formula; space group; case; functional; remark; result; lab value
FeS4Zn3; I-42m; -; DFT (PBEsol); -; "density of states within about 0.2 eV of the Fermi level 0.517 states/eV per atom; spin polarisation near the Fermi level -99.99 %; shear modulus (Hill average) 30.85 GPa; Young's modulus (Hill average) 81.83 GPa; elastic constant C11 103.2 GPa; elastic constant C12 66.67 GPa"; -
CaS3Sb; R-3; -; r²SCAN+D3(BJ); -; mean electron effective mass 0.83 electron masses; -
Sr2CN2Cl2; P-3m1; -; DFT (PBEsol); without LO-TO splitting; highest zone-center phonon frequency 2104 cm⁻¹; -
AuInTe2; I-42d; -; r2SCAN meta-GGA; -; "elastic constant C44 22.91 GPa; Poisson's ratio (Hill average) 0.350; longitudinal speed of sound in a polycrystal 3.160 km/s; transverse speed of sound in a polycrystal 1.516 km/s; elastic Debye temperature 157.7 K"; -
CdSr2O3; C2/c; -; HSE06 hybrid DFT; -; volume 16 Å³ per atom; -
O6ThTiZr; Cm; uniaxial strain ε = -1.6% along [100]; r2SCAN meta-GGA; doubtful; mean electron effective mass 3.79 electron masses; -
Mo2Ta3W6; C2/m; -; r2SCAN meta-GGA; -; volume 16 Å³ per atom; -
AgIn5; P4/mmm; -; DFT (PBEsol); -; lowest optical phonon at the zone centre (negative if imaginary) 11.42 cm⁻¹; -
MoO5Ta; P4/nmm; -; mBEEF; -; volume 14 Å³ per atom; -
TiNiGe4; F222; -; MACE-MPA-0 (machine-learned potential); without LO-TO splitting; highest zone-center phonon frequency 287 cm⁻¹; -
NbMoS4; -; sheet, +1% biaxial strain in its plane; r²SCAN+rVV10; -; work function 6.2 eV; -
MnCoPd2Pt8; I4mm; -; DFT (PBEsol); -; formation energy -0.1 eV per atom; -
Mg7Se5Te2; R3m; uniaxial strain ε = +2% along [11-20]; SCAN; -; mean electron effective mass 0.21 electron masses; -
ZrSn3S5Te3; P3m1; -; DFT-LDA; -; density of states within about 0.4 eV of the Fermi level 0.268 states/eV per atom; -
BaLaP2Pd2; P-3m1; ε_biax = -2.4% in the (0001) plane; SevenNet-l3i5 (machine-learned potential); -; "energy relative to the unstrained cell 12.58 meV/atom; mean in-plane stress, positive in tension -3.813 GPa"; -
Br6GaW; F-43m; -; PBEsol+SOC; -; formation energy -0.6 eV per atom; -
Co3Ni; P4/mmm; -; DFT (PBEsol); -; "orbital moment of the most magnetic element 0.069 μB; shear modulus (Hill average) 115.0 GPa; Young's modulus (Hill average) 297.1 GPa; Poisson's ratio (Hill average) 0.292; longitudinal speed of sound in a polycrystal 6.458 km/s; transverse speed of sound in a polycrystal 3.499 km/s"; -
TiMoCo6; P-6m2; -3% biaxial strain in the (0001) plane; r2SCAN meta-GGA; -; volume 11 Å³ per atom; -
Mo9Ta3W4; Pm-3m; +2.4% equibiaxial strain in (110), other strain components zero; DFT (PBEsol); -; "density of states within about 0.4 eV of the Fermi level 0.480 states/eV per atom; energy relative to the unstrained cell 32.35 meV/atom; mean in-plane stress, positive in tension 13.38 GPa"; -
AlB4N5; I-4; under uniaxial strain of +3% in the [001] direction, other dimensions fixed; r2SCAN meta-GGA; -; "hole mass (harmonic mean over directions) 0.584 m_e; energy relative to the unstrained cell 11.31 meV/atom; uniaxial stress, positive in tension 18.50 GPa"; -
Y3FeMg5; P-62m; -; SOGGA; not the ground state; "density of states within about 0.2 eV of the Fermi level 1.211 states/eV per atom; spin polarisation near the Fermi level -20.53 %; largest spin moment on one atom 2.272 μB"; -
ordered Zr0.5Ti0.5N; C2; -; PET-MAD-S 1.6 (machine-learned potential); -; volume 11 Å³ per atom; -
PtY2; Pnma; +2% equibiaxial strain in (100), other strain components zero; PET-MAD-S 1.6 (machine-learned potential); -; "energy relative to the unstrained cell 9.480 meV/atom; mean in-plane stress, positive in tension 2.884 GPa"; -
NbB4; Immm; -; DFT (PBEsol); -; volume 9 Å³ per atom; -
ordered InP0.4As0.4Sb0.2; C2; -; r2SCAN meta-GGA; -; formation energy -0.3 eV per atom; -
sinoite (disilicon dinitride oxide); -; shear strain of +3.6% between the [100] and [010] directions; r2SCAN meta-GGA; -; "hole mass (harmonic mean over directions) 2.412 m_e; energy relative to the unstrained cell 3.832 meV/atom; shear stress 2.864 GPa"; -
C2HgN2Se2; P2_1/c; -; rVV10; doubtful; hole mass (harmonic mean over directions) 1.243 m_e; -
ordered Cd0.2Zn0.8Se0.6Te0.4; Cm; +1.6% equibiaxial strain in (001), other strain components zero; r2SCAN meta-GGA; -; mean electron effective mass 0.11 electron masses; -
GeS3Sr2; C2/c; -; DFT (PBEsol); -; mean electron effective mass 0.56 electron masses; -
AsBInSb; P4/mmm; -; OFR2; -; volume 20 Å³ per atom; -
Co2Ni3Pd3; P2/m; uniaxial strain ε = -1% along [010]; DFT (PBEsol); -; "lattice constant a 4.418 Å; lattice constant b 2.587 Å; lattice constant c 8.616 Å; density 10.56 g/cm³; mean distance to the nearest neighbour 2.515 Å; shortest distance from Ni to its first shell of neighbours 2.482 Å"; -
stishovite (silica); P4_2/mnm; -; rev-vdW-DF2; -; volume 8 Å³ per atom; volume = 7.77 Å³/atom (300 K, diffraction)